Co$_{2}$VO$_{4}$ (space group R3m); a learned potential, which relaxed it where DFT didn't; volume from machine-learning force field relaxation without DFT refinement: 10.38 Å³/atom; MLIP formation energy of the MLIP-relaxed structure: -1.781 eV/atom; energy above hull after MLIP-only relaxation: 53 meV/atom
KZnP (space group P6$_{3}$/mmc), start: r²SCAN; GW (G₀W₀@r2SCAN); calculated energy gap: 1.94 eV
LaCuS$_{2}$ (space group P2$_{1}$/c); r2SCAN meta-GGA; ion-clamped dielectric constant (r²SCAN): 8.21
Tl2BaF8 (space group C2/m); r2SCAN meta-GGA; crystallographic density D$_{x}$: 7.62 g/cm3; energy relative to competing phases: -32 meV/atom; atomisation energy per atom: 3.86 eV/atom
lead selenite (space group P4$_{1}$); HSE06 hybrid DFT; calculated minimum direct band gap: 4.71 eV [observed: PbSeO3 (P21/m): band gap = 3.17 eV]
TlMoF$_{4}$ (space group I4$_{1}$md); a study of an altermagnet's splitting in HSE06 (with r2SCAN+U's k-mesh correction); HSE06 mean altermagnetic band splitting: 0.027 eV
BaThBr$_{6}$ (space group Pmma); r2SCAN+rVV10; mean atomic volume: 31.1 Å³/atom
BaIrP (space group P2$_{1}$3); r2SCAN meta-GGA; mean atomic volume: 22.9 Å³/atom
Na2CdH4 (space group Fddd); r2SCAN meta-GGA; magnetization M: 0.00 Bohr magnetons per atom
Sr$_{2}$MnOsO$_{6}$ (space group I$\bar{4}$); r2SCAN meta-GGA; crystallographic density D$_{x}$: 7.17 g/cm3; energy relative to competing phases: 6 meV/atom; atomisation energy per atom: 5.51 eV/atom; density of states at the Fermi level: 0.10 per eV per atom
TlTm$_{2}$SCl$_{5}$ (space group P$\bar{1}$); DFT (PBE) (remark: 4f moments left out); magnetization M: 0.00 Bohr magnetons per atom
ZrOs3 (space group Pm-3m); r2SCAN meta-GGA; calculated energy gap: 0.00 eV
FeNi$_{4}$Al$_{3}$ (space group Im$\bar{3}$m); r2SCAN meta-GGA; maximum local magnetic moment: 3.04 μB; saturation magnetisation μ_0M_s: 0.00 T; absolute value of the spin polarization at E$_{F}$: 0.0 %; E(lowest non-FM order) − E(FM): -116 meV per magnetic atom
Ga$_{3}$Al (space group Cm); r2SCAN meta-GGA; crystallographic density D$_{x}$: 5.08 g/cm3; energy relative to competing phases: 28 meV/atom; atomisation energy per atom: 3.00 eV/atom; density of states at the Fermi level: 0.13 per eV per atom
silver chromium disulfide (space group R3m); r2SCAN meta-GGA; crystallographic density D$_{x}$: 5.08 g/cm3; energy relative to competing phases: 13 meV/atom; atomisation energy per atom: 3.80 eV/atom
CaCu$_{4}$As$_{2}$ (space group R$\bar{3}$m); r2SCAN meta-GGA; magnetization M: 0.00 Bohr magnetons per atom
MgCl2 (space group Pa-3); r2SCAN meta-GGA; E$_{form}$: -2.05 eV/atom [observed: MgCl2 (R-3m): formation enthalpy = -641.7 kJ/mol (298 K, reviewed thermochemical data)]
InSe (space group C2/m); vdW-DF3-opt2; mean atomic volume: 31.5 Å³/atom
Sr$_{2}$Co$_{2}$O$_{5}$ (space group Pmmm); r2SCAN+U; crystallographic density D$_{x}$: 5.41 g/cm3
Cr$_{2}$Ru$_{2}$C (space group P$\bar{3}$m1); DFT (PBE); mean atomic volume: 11.4 Å³/atom
CdFeVO$_{5}$ (space group C2/c); r2SCAN+U; mean atomic volume: 12.9 Å³/atom
K2Cd2Te3 (space group Imm2); r2SCAN meta-GGA; magnetization M: 0.00 Bohr magnetons per atom
NaBeP (space group P4/nmm); a fit to the RPA's screening (on r2SCAN's bands); inverse screening length: 1.21 Å⁻¹
LiFe$_{2}$F$_{6}$ (space group P4$_{2}$nm); r2SCAN+U fit to orders; spin-wave bandwidth from exchange constants fitted to magnetic orderings: 21 meV; Weiss temperature θ from a fit to spin-configuration energies: -129 K; magnon speed from a fit to the energies of magnetic configurations: 5.4 km/s; mean-field Néel temperature T_N from energy mapping: 157 K